Computed values

* cadmium zinc selenide CdZn5Se6 in Cm, Te_{Se} defect (site 1 of 6), 1/18 substitution: DD-r²SCANH computed largest energy gap near the Fermi level 2.561 eV, computed E_LUMO − E_HOMO 2.561 eV [expt.: undoped CdZn5Se6 (alloy, F-43m): band gap = 2.43 eV (295 K, free-exciton photoluminescence)]
* tin sulfide SnS2, O_{S} defect in a sheet, 1/24 substitution: HSEsol computed largest energy gap near the Fermi level 2.337 eV, computed E_LUMO − E_HOMO 2.337 eV
* K2YSbTe4 in P2/m: PBEsol computed largest energy gap near the Fermi level 1.259 eV, computed E_LUMO − E_HOMO 1.259 eV
* thortveitite-type Sc2Ge2O7: DD-RSH-CAM computed largest energy gap near the Fermi level 8.055 eV, computed E_LUMO − E_HOMO 8.055 eV
* In2Ga4PAs5 in P3m1: HSE06 computed largest energy gap near the Fermi level 0.841 eV, computed E_LUMO − E_HOMO 0.841 eV
* indium gallium aluminum arsenide In2Ga2Al3As7 in Cm: HSE06 computed largest energy gap near the Fermi level 1.583 eV, computed E_LUMO − E_HOMO 1.583 eV
* alpha-PbBiVO5, Vac_{Bi}[0] defect, periodic cell with 32 atoms: DD-r²SCANH (remark: doubtful) computed largest energy gap near the Fermi level 1.744 eV
* wurtzite ZnSe, Re_{Zn} defect, 1/24 substitution: r²SCAN+D3(BJ) computed largest energy gap near the Fermi level 1.194 eV, computed E_LUMO − E_HOMO 0.000 eV [expt.: undoped ZnSe (wurtzite, P63mc): band gap = 2.8 eV (0 K, direct)]